TlAl2P3 [I-4m2] was studied in PET-OMat-S (machine-learned potential) (remark: without LO-TO splitting), where its highest optical phonon frequency at Γ equals 411 cm-1.
Within GGA-PBEsol, In2AlP2Sb [Imm2] (remark: without LO-TO splitting) is found to have a highest optical phonon frequency at Γ of 367 cm-1.
Within PET-OMAD-S (machine-learned potential), Mg2GeSiN4 [P2_1] (remark: without LO-TO splitting) is found to have a highest optical phonon frequency at Γ of 885 cm-1.
Within MACE-MPA-0 (machine-learned potential), TiNiAl2 [I4/mmm] (+3% uniaxial strain along [001]) (remark: without LO-TO splitting) is found to have a highest optical phonon frequency at Γ of 333 cm-1.
Within GGA-PBE, cubic CaTiO3 [Pm-3m] (remark: without LO-TO splitting) is found to have a highest optical phonon frequency at Γ of 560 cm-1.
Within GGA-PBEsol, Li2NaAs [Fm-3m] (remark: without LO-TO splitting) is found to have a highest optical phonon frequency at Γ of 357 cm-1.
Experiment gives HgS (F-43m) a highest zone-centre phonon of 177 cm⁻¹ (film, optical spectra). Within PET-OMat-S (machine-learned potential), metacinnabar (HgS) (remark: without LO-TO splitting) is found to have a highest optical phonon frequency at Γ of 154 cm-1.
Within PBE+D3(BJ), MoSeTe [R3m] (+2.25% [1-100]/[11-20] shear strain) (remark: without LO-TO splitting) is found to have a highest optical phonon frequency at Γ of 316 cm-1.
La2Ti2O7 pyrochlore was studied in MACE-MPA-0 (machine-learned potential) (remark: without LO-TO splitting), where its highest optical phonon frequency at Γ equals 680 cm-1.
SiTi [Fm-3m] was studied in revPBE (remark: without LO-TO splitting), where its highest optical phonon frequency at Γ equals 385 cm-1.
Within GGA-PBEsol, MgSnN2 [P3m1] (remark: without LO-TO splitting) is found to have a highest optical phonon frequency at Γ of 658 cm-1.
Within rigid-ion Morse (force field), Mg3ZnSi2O8 [R-3m] (remark: without LO-TO splitting) is found to have a highest optical phonon frequency at Γ of 883 cm-1.